Co$_3$PtCu$_2$ (P$\bar{3}$m1) by DFT-r2SCAN => theoretical density 11.62 g/cm^3, decomposition energy (negative if stable) 44 meV per atom, cohesive energy (E$_{coh}$) 4.66 eV/atom, total density of states (TDOS) at E$_F$ 0.47 per eV per atom
Ti$_3$Au$_2$C$_2$ (P6$_3$mc) by DFT-r2SCAN => compression modulus 174 GPa
Mg6GeTe8 (Imm2) by DFT-HSE06 => theoretical smallest valence-to-conduction band separation at the same k-point 0.14 eV
Nb$_6$I$_{13}$F (Cmc2$_1$), (0 2 1) slab by r2SCAN+rVV10 (remark: may be polar) => specific surface energy 0.21 J/m²
BaMg(CO3)2 (R-3c) by DFT-r2SCAN => formation energy from the elements -2.33 eV/atom [measured: formation enthalpy = -2351 kJ/mol (298.15 K, temperature dependence of the solubility product)]
PbMg6Se8 (Fm-3m) by r2SCAN+rVV10 => net magnetic moment μ 0.00 μ_B/atom
TiV$_7$O$_{16}$ (Pm) by DFT-r2SCAN => formation energy from the elements -2.71 eV/atom
CuAl2PN4 (I-4) by DFT-r2SCAN => shear modulus μ 125 GPa, modulus of elasticity in tension 315 GPa